Experiment gives Na4SnS4 (tetragonal, second modification) a band gap of 3.25 eV. When Na₄SnS₄ (sodium tetrathiostannate) (space group P-42₁c) is calculated with r²SCAN, the computed band gap is 2.64 eV.

When Cu2ZnGeSe4 (phase not stated) is measured, the band gap is 1.6 eV (direct). When stannite-type copper zinc germanium selenide is calculated with r²SCAN, the computed band gap is 0.09 eV.

When GaSiO₃ (space group P2₁) is calculated with HSE, the computed band gap is 3.12 eV.

When delta′-SrSiO3 (space group P21/c) is calculated with r²SCAN, the computed band gap is 5.48 eV.

When SnS (Pnma) is measured, the band gap is 1.09 eV (300 K, indirect). We ran HSE on alpha-SnS (space group Pnma) and found that its computed band gap is 1.16 eV.

Experiment gives Ga2O3 (C2/m) a band gap of 4.6 eV (beta, monoclinic, powder, 300 K, diffuse reflectance). We ran GW (G0W0 from HSE06) on beta-gallium oxide (space group C2/m) and found that its computed band gap is 5.41 eV.

When W6Fe7 (space group R-3m) is calculated with r²SCAN, the computed band gap is 0.00 eV.

In experiments on Cu4SnS4 (Pnma), the band gap is 0.92 eV. We ran r²SCAN on orthorhombic Cu₄SnS₄ and found that its computed band gap is 0.00 eV.

We ran HSE on Cu₂GaBO₄ (space group I-4) and found that its computed band gap is 1.58 eV.

When AlSi₂P (space group I-42d) is calculated with HSE, the computed band gap is 1.21 eV.

When Mg2Ge (Fm-3m) is measured, the band gap is 0.54 eV (polycrystal). We ran r²SCAN0 on cubic magnesium germanide and found that its computed band gap is 1.28 eV.

When Sr₂AsF (space group Pmmn) is calculated with HSE, the computed band gap is 1.31 eV.